Simulation summary

tetragonal NiRhLa$_2$B$_2$N$_2$ in P$\bar{4}$m2
functional: HSE12
cell volume per atom: 13.3 Å3/atom

orthorhombic carbon ditelluride in Ibam
functional: HSE06+D3(BJ)
cell volume per atom: 29.8 Å3/atom

LiIn5S4Se4 in P-42m
functional: PET-OMAD-S (machine-learned potential)
cell volume per atom: 26.0 Å3/atom

tetragonal Al$_5$Ti$_4$Pt in P4/m, -1.2% [001] uniaxial strain
functional: DFT (PBEsol)
cell volume per atom: 15.5 Å3/atom

orthorhombic K$_2$SBr$_3$F$_3$ in Fmm2
functional: SCAN
cell volume per atom: 25.5 Å3/atom

tetragonal AlPt$_{12}$Mo$_3$ in P4/mmm
functional: DFT (PBEsol)
cell volume per atom: 15.0 Å3/atom

tetragonal NiMgO$_2$ in P4/mmm
functional: DFT (PBEsol)
remark: doubtful
cell volume per atom: 8.9 Å3/atom

cubic SnCrSrBaO$_6$ in F$\bar{4}$3m
functional: GAM
cell volume per atom: 13.4 Å3/atom

tetragonal ZrHf$_5$Sc$_2$N$_8$ in I4/mmm, under 6 GPa pressure
functional: DFT (PBEsol)
cell volume per atom: 11.1 Å3/atom

tetragonal Pd$_4$MnSc$_5$ in P4/mmm
functional: DFT (PBEsol)
cell volume per atom: 17.0 Å3/atom

orthorhombic PdHf$_5$ in Cmmm, +0.5% [100] uniaxial strain
functional: PET-OMAD-S (machine-learned potential)
cell volume per atom: 20.2 Å3/atom

VS2H in R3m, +1% uniaxial strain along [1-100]
functional: CHGNet 0.3.0+D3(BJ) (machine-learned potential)
remark: doubtful: it relaxed to a cell whose proportions differ from the given one's by over 8%
cell volume per atom: 12.3 Å3/atom

tetragonal Cr$_4$Mo$_2$NbZrC$_4$ in I4mm, under 2.5 GPa pressure
functional: PET-OMAD-S (machine-learned potential)
cell volume per atom: 11.2 Å3/atom

tetragonal Rb$_2$SCl$_4$ in I4/mmm
functional: AM05
cell volume per atom: 34.1 Å3/atom

monoclinic C$_{12}$H$_9$NOS$_2$ in P2$_1$/c, under 2 GPa pressure
functional: rVV10
remark: doubtful: the cell isn't fully relaxed
cell volume per atom: 9.7 Å3/atom
observed: C12H9NOS2 (P21/c) at ambient pressure: volume = 11.04 Å³/atom (100 K, diffraction)

orthorhombic AlIn$_2$Sb$_3$ in Cmcm
functional: SevenNet-l3i5 (machine-learned potential)
remark: doubtful: it relaxed to a cell whose proportions differ from the given one's by over 8%
cell volume per atom: 27.2 Å3/atom

NbRu2Ni3Al4 in P4mm
functional: r2SCAN meta-GGA
cell volume per atom: 13.0 Å3/atom

monoclinic FeSbTe in P2$_1$/c
functional: DFT (PBEsol)
cell volume per atom: 19.8 Å3/atom

monoclinic C$_{18}$H$_8$N$_4$O$_2$ in C2/m, -2% [100] uniaxial strain
functional: SevenNet-0+D3(BJ) (machine-learned potential)
cell volume per atom: 9.4 Å3/atom
observed: unstrained C18H8N4O2 (C2/m): volume = 10.04 Å³/atom (296 K, diffraction)

orthorhombic Ni$_2$TiSi$_6$ in Immm, biaxial ε$_∥$ = -1%, (010) plane
functional: MACE-MPA-0 (machine-learned potential)
cell volume per atom: 14.0 Å3/atom

tetragonal ZnMnZr$_2$ in P4/mmm, under 2.5 GPa pressure
functional: DFT-LDA
cell volume per atom: 15.9 Å3/atom

trigonal Al$_5$InSbAs$_5$ in P3m1, under 2 GPa pressure
functional: HSE06 hybrid DFT
cell volume per atom: 24.1 Å3/atom

trigonal Al$_6$In$_2$Sb$_5$As$_3$ in P3m1
functional: PET-OMAD-S (machine-learned potential)
cell volume per atom: 28.0 Å3/atom

rhombohedral stannic selenide in R$\bar{3}$m
functional: DFT-LDA
cell volume per atom: 24.8 Å3/atom
observed: SnSe2 (P-3m1): volume = 25.73 Å³/atom (diffraction)